Simulation summary

| Crystal | Space group | Case | Theory | Remark | Mean atomic volume [Å3/atom] | experiment |
|---|---|---|---|---|---|---|
| Ta$_{5}$W$_{5}$N$_{12}$ | P321 | - | MACE-MPA-0 (machine-learned potential) | - | 10.8 | - |
| Bi$_{5}$Sb$_{3}$ | R3m | -1.6% uniaxial deformation along [11$\bar{2}$0] | PBE | - | 35.0 | - |
| MnO | P4$_{2}$/mmc | - | PBE | not the ground state | 11.6 | MnO (Fm-3m): volume = 10.99 Å³/atom (diffraction) |
| InGa$_{2}$As$_{3}$ | Imm2 | -0.5% isotropic strain within the (010) plane | PBE | - | 25.5 | - |
| ordered Ga$_{0.5}$Al$_{0.5}$As$_{0.5}$Sb$_{0.5}$ | P3m1 | - | PBE | - | 26.8 | - |
| Al2PAs | Cm | - | PBEsol | - | 21.7 | - |
| Ru$_{3}$Rh | P$\bar{6}$m2 | - | r²SCAN | - | 13.6 | - |
| NaCl-type CaSe | - | - | PET-OMat-S+D3(BJ) (machine-learned potential) | - | 25.3 | - |
| AlAsO$_{4}$ | I$\bar{4}$ | - | vdW-DF-C09 | - | 14.8 | AlAsO4 (P3121): volume = 13.63 Å³/atom (293 K, diffraction) |
| CuAu-ordered GaAlAs2 | P-4m2 | +3% uniaxial strain along [100] | LDA | - | 22.5 | - |
| ordered PbZr$_{0.5}$Ti$_{0.5}$O$_{3}$ | Amm2 | - | LDA | - | 13.1 | - |
| ordered CdTe$_{0.75}$Se$_{0.25}$ | P$\bar{4}$3m | +1.5% isotropic strain within the (111) plane | Stillinger-Weber (force field) | - | 33.0 | - |
| MoO2Se | P4/mmm | at 5 GPa | PET-OMat-S (machine-learned potential) | - | 17.6 | - |
| WMoCuAl$_{5}$ | P4/mmm | -0.8% isotropic strain within the (001) plane | SevenNet-0 (machine-learned potential) | - | 14.7 | - |
| CoNi$_{4}$Si$_{10}$ | R$\bar{3}$m | - | GFN1-xTB (tight binding) | - | 14.6 | - |
| Rb$_{4}$SnS$_{4}$ | P$\bar{4}$3m | - | PBE | - | 35.3 | Rb4SnS4 (P-43n): volume = 33.81 Å³/atom (294 K, diffraction) |
| RuNi | R$\bar{3}$m | -1.6% isotropic strain within the (0001) plane | PBE | - | 12.2 | - |
| ordered In$_{0.2}$Ga$_{0.8}$N | R3m | -3% isotropic strain within the (0001) plane | PBEsol | - | 11.8 | - |
| cubic SrF2 | Fm-3m | - | PBE | - | 16.7 | volume = 15.54 Å³/atom (diffraction) |
| LiHgMnF6 | C2/c | - | PBE+U | - | 13.7 | - |
| LiZnP | F$\bar{4}$3m | - | PBE | - | 15.8 | volume = 16.08 Å³/atom (diffraction) |
| ordered ZnSe$_{0.25}$S$_{0.75}$ | P$\bar{4}$3m | at 5 GPa | rSCAN | - | 19.1 | - |
| WMoCo2Al4 | Pmm2 | +0.5% biaxial strain in the (001) plane | PET-OMat-S (machine-learned potential) | not the ground state | 13.9 | - |
| MnCo | R$\bar{3}$m | -1% uniaxial deformation along [11$\bar{2}$0] | MACE-MPA-0 (machine-learned potential) | - | 10.7 | - |